Simulation summary

According to PET-OMAD-S (machine-learned potential), tetragonal Ge₃Si (No. 115) has a volume of 22.0 Å³/atom. In experiments on unstrained Na2Se (Fm-3m), the volume is 26.31 Å³/atom (diffraction). At the MS2 level, antifluorite sodium selenide (No. 225) (+1% axial strain in the [001] direction) shows a volume of 25.9 Å³/atom. According to MACE-MPA-0 (machine-learned potential), tetragonal niobium phosphide (No. 109) (-2% (001) biaxial strain) has a volume of 15.2 Å³/atom. According to PET-OMat-S (machine-learned potential), tetragonal PbFe₂SnO₆ (No. 123) has a volume of 12.0 Å³/atom. At the MACE-MPA-0 (machine-learned potential) level, monoclinic Cu₂CdSnO₄ (No. 12) (-0.75% (001) biaxial strain) shows a volume of 14.6 Å³/atom. According to GGA-PBE, orthorhombic Ga₂AlP₃ (No. 44) has a volume of 21.2 Å³/atom. At the GGA-PBEsol level, monoclinic PbHg₅S₂Se₄ (No. 8) shows a volume of 28.6 Å³/atom. At the GGA-PBE level, monoclinic In₅AlN₃As₃ (No. 8) shows a volume of 20.7 Å³/atom. According to GGA-PBEsol, MnPt2Co9 (P-3m1) has a volume of 11.4 Å³/atom. In the lab, YAlO3 (P63/mmc) shows a volume of 12.34 Å³/atom (diffraction). At the MACE-MPA-0 (machine-learned potential) level, rhombohedral yttrium orthoaluminate (No. 155) shows a volume of 11.7 Å³/atom. At the GGA-PBEsol level, MgZn3O4 (P3m1) shows a volume of 11.8 Å³/atom. Experimentally, unstrained NiTiO3 (R-3) has a volume of 10.11 Å³/atom (diffraction). At the GGA-PBE level, LiNbO3-type nickel titanate (-1% (0001) biaxial strain) shows a volume of 10.1 Å³/atom. According to r2SCAN meta-GGA, tetragonal Pb₂AlTaO₆ (No. 123) has a volume of 12.2 Å³/atom. According to r2SCAN meta-GGA, orthorhombic SnSiO₄ (No. 65) (+1% axial strain in the [100] direction) has a volume of 9.9 Å³/atom. At the r2SCAN meta-GGA level, CaCdAsCl (Pmm2) (at 1 GPa) shows a volume of 24.5 Å³/atom. According to Tersoff (force field), orthorhombic SiGe (No. 40) (+0.8% axial strain in the [100] direction) has a volume of 21.4 Å³/atom. According to MACE-MPA-0 (machine-learned potential), hexagonal Cu₃PAs (No. 187) has a volume of 17.7 Å³/atom. At the GGA-PBEsol level, tetragonal PdAuSb (No. 129) shows a volume of 20.6 Å³/atom. According to r2SCAN meta-GGA, orthorhombic TiW (No. 65) has a volume of 16.0 Å³/atom. According to PET-OMAD-S (machine-learned potential), monoclinic Hf₈C₃N₃ (No. 12) (+2% (001) biaxial strain) has a volume of 13.8 Å³/atom. As measured, MgAg3 (Pm-3m) has a volume of 17.34 Å³/atom (diffraction). According to GGA-PBE, MgAg3 (Cmmm) has a volume of 18.1 Å³/atom. According to SevenNet-0+D3(BJ) (machine-learned potential), orthorhombic HZO (No. 65) (at 4 gigapascals) has a volume of 12.6 Å³/atom. When unstrained Fe (Im-3m) is measured, the volume is 11.64 Å³/atom (10 K, diffraction). According to GGA-PBE, ferrite (iron) (+3% (001) biaxial strain) has a volume of 11.7 Å³/atom. According to GGA-PBE, hexagonal MgSc₂PbO₆ (No. 187) has a volume of 12.9 Å³/atom. As measured, unstrained AgInW2O8 (P2/c) has a volume of 12.95 Å³/atom (diffraction). At the GGA-PBEsol level, monoclinic silver indium tungstate (No. 13) (-0.8% (001) biaxial strain) shows a volume of 12.3 Å³/atom. At the GGA-PBE level, GaAlAs2 (Cm) (P3m1 order) shows a volume of 23.8 Å³/atom. At the BLYP level, trigonal NiAuCu₂In₂ (No. 156) shows a volume of 17.3 Å³/atom. At the PET-MAD-S 1.6 (machine-learned potential) level, orthorhombic TiNbSi₂ (No. 71) shows a volume of 15.1 Å³/atom. When ScS (Fm-3m) is measured, the volume is 17.23 Å³/atom (diffraction). According to r2SCAN+rVV10, rock-salt ScS (Fm-3m) has a volume of 17.6 Å³/atom. Measurements on RbNbO3 (P-1) find a volume of 17.27 Å³/atom (diffraction). According to GGA-PBEsol, cubic rubidium niobate (No. 221) has a volume of 13.1 Å³/atom. At the GGA-PBEsol level, tetragonal InAlSb₂ (No. 115) (+1% (001) biaxial strain) shows a volume of 32.0 Å³/atom. At the r2SCAN meta-GGA level, orthorhombic calcium manganite (magnetic ordering: ferromagnetic) shows a volume of 10.4 Å³/atom.